Simulation summary

PbRuGd (P6̄2m) by DFT (r2SCAN) → formation energy from the elements -0.30 eV atom⁻¹
Cu2NiAlO4 (P2/m) by r²SCAN+U → cell volume per atom 10.3 Å3/atom
FeBaO₃ (R3m) by PBE+U → magnetization M 0.30 Bohr magnetons per atom; vs observed: FeBaO3 (cubic perovskite, Pm-3m): saturation moment per atom 0.7 μB (powder, in a saturating field, magnetisation)
Fe₂Ba₃O₇ (Ccce) by r²SCAN+U → formation energy from the elements -2.33 eV atom⁻¹
SbAsCl₂F₆ (Pmmn) by DFT (r2SCAN) → electronic part of the relative permittivity (εel) 2.45
ZnCo₆MnH₂ (Fm3̄m) by DFT (PBE) → largest site-resolved magnetic moment 3.01 μB, μ0M 0.34 T, magnitude of the spin polarisation of the Fermi-level density of states 92 %
CuBS2 (I-42d) by hybrid DFT (HSE06) → formation energy from the elements -0.46 eV atom⁻¹
Sc₂Cl₃ (P6₃22) by DFT (r2SCAN) → cell volume per atom 20.2 Å3/atom
CuScW2O8 (P-1) by DFT (r2SCAN) → calculated Eg 1.09 eV
MgH₅B (P2₁) by DFT (r2SCAN) → formation energy from the elements -0.18 eV atom⁻¹
Nb₂ZrHfTe₂ (P4mm) by DFT (PBE) → formation energy from the elements -0.48 eV atom⁻¹
AlMg₃BN₄ (P2/m) by DFT (r2SCAN) → magnetization M 0.00 Bohr magnetons per atom
CrAgSe₂ (R3m) by G0W0@HSE06 → smallest direct QP gap between same-spin bands from one-shot GW on HSE06 2.16 eV, energy separation between spin-up and spin-down conduction band minima from one-shot GW on HSE06 0.00 eV, G₀W₀(HSE06) fundamental gap 1.61 eV, splitting between majority- and minority-spin valence band edges in HSE06-based G0W0 0.00 eV; vs observed: band gap 0.5 eV (ordered layered phase, single crystal, optical conductivity from reflectivity)
SnRa₂K₄As₄ (Cmc2₁) by r²SCAN+rVV10 → calculated Eg 0.73 eV
MoKrCl3 (P63/mmc) by DFT (r2SCAN) → volumetric mass density 2.95 g/cm3, energy above the convex hull of competing phases 3 meV atom⁻¹, cohesive energy of the solid 2.88 eV atom⁻¹
MnB2O4 (I-42d) by r²SCAN+U → formation energy from the elements -2.30 eV atom⁻¹